First-principles data

formula & space group & system & theory & result & lab value \\
\hline
zircon-type yttrium orthoarsenate & I41/amd, no. 141 & - & r2SCAN & formation enthalpy -2.6 eV/atom & - \\
BaNi2Si2 & I4/mmm & - & r2SCAN & density ρ 5.31 g/cm3; formation energy with respect to competing phases 77 meV/atom; cohesive energy 4.65 eV/atom; DOS(E_F) 0.47 per eV per atom & - \\
CsGaO2 & C2/c, no. 15 & - & HSE06 & calculated E_gap 4.7 eV & - \\
RbAlTe2 & I4/mcm, no. 140 & - & r²SCAN+rVV10 & density ρ 4.49 g/cm3; formation energy with respect to competing phases -85 meV/atom; cohesive energy 3.34 eV/atom & - \\
K2PtAs2S6 & P-3 & - & HSE06 & calculated E_gap 1.6 eV & - \\
Ti2GaN MAX phase & - & - & r2SCAN & density ρ 5.75 g/cm3; formation energy with respect to competing phases -47 meV/atom; DOS(E_F) 0.41 per eV per atom & density = 5.73 g/cm³ (hexagonal, calculated from lattice parameters) \\
LiGaGeO4 & I-4, no. 82 & temperature: 300 & PET-MAD, anharmonic (SCPH), static frequency at 300 K, on a structure that the potential relaxed and DFT didn't & static SCPH frequency of the lowest zone-center optical mode at 300 K using an MLIP 201 1/cm & - \\
BaMn2P2 & I4/mmm, no. 139 & - & r2SCAN & formation enthalpy -1.1 eV/atom & - \\
Mg2OsH6 & Fm-3m & - & r2SCAN & net spin moment 0.0 μB per atom & - \\
strontium nitride hydride & R-3m, no. 166 & - & r2SCAN & calculated E_P at the smallest direct gap 0.04 eV; calculated absorption onset offset E_onset − E_g 0.11 eV & - \\
NH4In2I3 & P3m1, no. 156 & - & rev-vdW-DF2 & formation enthalpy -0.4 eV/atom & - \\
beta-carborundum & - & - & HSE06 & V/N 10 Å3/atom & volume = 10.35 Å³/atom (diffraction) \\